DFT results

compound, space group, system, method, remark, result, experiment
orthorhombic ordered Hf0.5Zr0.5O2, "Cmmm, orthorhombic", -, r2SCAN, -, cell volume per atom 13 Å³ per atom, -
PbSe, -, "sheet, on the lattice of SnSe", PBEsol, -, conduction band minimum below the vacuum level 3.2 eV, -
hexagonal As1 In2 P2 Sc1, "P-6m2, hexagonal", -, LDA, -, density of states N(E) averaged over approximately EF ± 0.2 eV 0.123 states/eV per atom, -
trigonal Ag1 Co1, "P-3m1, trigonal", -, PBE, -, cell volume per atom 14 Å³ per atom, -
tetragonal Cu2 S4 Sn1 Zn1, "I-4, tetragonal", ε_biax = +0.8% in the (001) plane, PBEsol, -, cell volume per atom 20 Å³ per atom, "unstrained Cu2 S4 Sn1 Zn1 (I-4): volume 20.02 Å³/atom (293 K, diffraction)"
orthorhombic Ir2 Ni1 Pt1, "Pmmm, orthorhombic", -, PBEsol, -, calculated electronic band gap 0.0 eV, -
Hf1 Se4 Ta1, -, "isolated sheet, uniaxial strain of +1% in the sheet plane, transverse to the shortest primitive vector", PBEsol, -, workfunction 4.9 eV, -
hexagonal Mn1 Se1, "P63/mmc, hexagonal", with the lattice vectors of MnTe, MS2, -, net spin moment 2.5 μ_B/atom, -
Cd2SbBr, R-3m, -, PBEsol, -, density of states N(E) averaged over approximately EF ± 0.2 eV 0.269 states/eV per atom; avg. Fermi velocity vF 7.011 10⁵ m/s, -
hexagonal Fe1 Se1, "P63mc, hexagonal", -, LDA, -, net spin moment 0.6 μ_B/atom, -
orthorhombic Au1 Cu2 Sn1, "Amm2, orthorhombic", -, PBE, -, lattice parameter along the a axis 4.353 angstrom; lattice constant b 5.946 angstrom; c lattice constant 10.24 angstrom; theoretical density 11.10 g/cm³; ⟨dNN⟩ 2.714 angstrom, -
monoclinic Cu4 Ni1, "C2/m, monoclinic", ε_biax = -0.5% in the (100) plane, LDA, -, lattice parameter along the a axis 8.207 angstrom; lattice constant b 2.464 angstrom; c lattice constant 6.035 angstrom; theoretical density 9.738 g/cm³; ⟨dNN⟩ 2.449 angstrom; smallest first-neighbour distance of nickel 2.452 angstrom, -
Ga3AlO6, R3, -1% biaxial strain in the (0001) plane, PBE, -, out-of-plane strain normal to (0001) 0.672 %, -
cubic Cs1 Mo2 Se6, "Fd-3m, cubic", -, PBE, -, E_f -0.3 eV/atom, -
Ba2AuSbSe4, Pmmm, -, PET-OMAD-S (machine-learned potential), -, E_f -0.9 eV/atom, -
Te-I, -, under uniaxial strain of -1% in the [1-100] direction, PBE+D3(BJ), -, energy relative to the unstrained structure 0.340 meV per atom; uniaxial stress σ (positive in tension) -0.339 GPa, -
cubic V1 Zn3, "Pm-3m, cubic", ε_biax = -4.5% in the (001) plane, r2SCAN, -, cell volume per atom 13 Å³ per atom, unstrained V1 Zn3 (Pm-3m): volume 14.24 Å³/atom (diffraction)
monoclinic In2 N7 Sc5, "C2/m, monoclinic", "-2.25% (001) biaxial strain, out-of-plane dimension fixed", PBEsol, -, calculated minimum direct energy gap 0.725 eV, -
monoclinic ordered Ta1.5Nb0.5CrN3, "Pm, monoclinic", ferromagnetic configuration, vdW-DF-C09, -, net spin moment 0.2 μ_B/atom, -
hexagonal La7 Ni3, "P63mc, hexagonal", shear strain of +1.5% between the [11-20] and [0001] directions, PBEsol, -, ⟨dNN⟩ 2.813 angstrom; smallest first-neighbour distance of lanthanum 2.781 angstrom; distance from La to its farthest first-shell neighbor 3.066 angstrom, -
In2TeS, Fmmm, +2% biaxial strain in the (010) plane, SevenNet-l3i5 (machine-learned potential), -, cell volume per atom 31 Å³ per atom, -
monoclinic Ge2 Mg1 N4 Sn1, "Cm, monoclinic", pressurized to 20 GPa, r2SCAN, -, cell volume per atom 12 Å³ per atom, -
orthorhombic H1 I1 La2 Se2, "Pmm2, orthorhombic", ε_biax = +2% in the (100) plane, PBEsol, -, lattice parameter along the a axis 3.978 angstrom; lattice constant b 4.179 angstrom; c lattice constant 9.848 angstrom; theoretical density 5.717 g/cm³; ⟨dNN⟩ 2.692 angstrom; smallest first-neighbour distance of lanthanum 2.264 angstrom, -
CaMn2PAs, P3m1, -, PBE, doubtful, ⟨dNN⟩ 2.501 angstrom; smallest first-neighbour distance of phosphorus 2.317 angstrom, -